At the PET-OMAD-S (machine-learned potential) level, HfNb2CN2 (space group P3m1) shows a single-crystal elastic constant C44 of 181.1 GPa, a Hill-averaged Poisson ratio of 0.272, an isotropic aggregate V_P of 6.687 km/s, an aggregate shear-wave velocity V_S of 3.740 km/s and a θ_D from the mean sound velocity of 557.1 K.
According to DFT-LDA, In2CS (space group P3m1) (remark: doubtful) has a single-crystal elastic constant C44 of 20.18 GPa, a Hill-averaged Poisson ratio of 0.320, an isotropic aggregate V_P of 4.689 km/s, an aggregate shear-wave velocity V_S of 2.413 km/s and a θ_D from the mean sound velocity of 296.2 K.
According to PET-OMat-S (machine-learned potential), WMoN2 (space group P6_3/mmc) has a single-crystal elastic constant C44 of 209.8 GPa.
According to MACE-MPA-0 (machine-learned potential), Sc4AlN5 (space group R-3m) has a single-crystal elastic constant C44 of 141.1 GPa, a Hill-averaged Poisson ratio of 0.209, an isotropic aggregate V_P of 9.855 km/s, an aggregate shear-wave velocity V_S of 5.977 km/s and a θ_D from the mean sound velocity of 887.0 K.
According to DFT-LDA, wurtzite InAs (space group P63mc) (remark: doubtful) has a single-crystal elastic constant C44 of 22.45 GPa, a Hill-averaged Poisson ratio of 0.311, a theoretical Vickers hardness (H_v, empirical model) of 3.997 GPa, an isotropic aggregate V_P of 4.081 km/s, an aggregate shear-wave velocity V_S of 2.137 km/s and a θ_D from the mean sound velocity of 236.7 K. In experiments on InAs (F-43m), the Poisson's ratio is 0.28 (polycrystal), the longitudinal speed of sound is 4.35 km/s and the transverse speed of sound is 2.35 km/s. In experiments on InAs (cubic, F-43m), the Debye temperature is 251 K. In experiments on InAs (sphalerite, F-43m), the Vickers hardness is 3.3 GPa.
At the MEAM (force field) level, hcp platinum (space group P6_3/mmc) shows a single-crystal elastic constant C44 of 67.00 GPa, a Hill-averaged Poisson ratio of 0.380, an isotropic aggregate V_P of 4.245 km/s, an aggregate shear-wave velocity V_S of 1.869 km/s and a θ_D from the mean sound velocity of 254.4 K. Experiment gives Pt (Fm-3m) a Poisson's ratio of 0.38 (polycrystal, 295 K), a longitudinal speed of sound of 3.96 km/s (polycrystal, 293 K), a transverse speed of sound of 1730 m/s (293 K) and a Debye temperature of 233 K (approximate value).
According to r2SCAN meta-GGA, LiPd2Sn (space group Fm-3m) has a single-crystal elastic constant C44 of 58.80 GPa and a Hill-averaged Poisson ratio of 0.397.
At the PET-OMat-S (machine-learned potential) level, RuAl2 (space group I4/mmm) shows a single-crystal elastic constant C44 of 154.5 GPa, a Hill-averaged Poisson ratio of 0.235, an isotropic aggregate V_P of 7.122 km/s, an aggregate shear-wave velocity V_S of 4.192 km/s and a θ_D from the mean sound velocity of 573.7 K. In experiments on RuAl2 (orthorhombic TiSi2 type, Fddd), the Debye temperature is 520 K (ceramic, from elastic constants, ultrasonic pulse echo).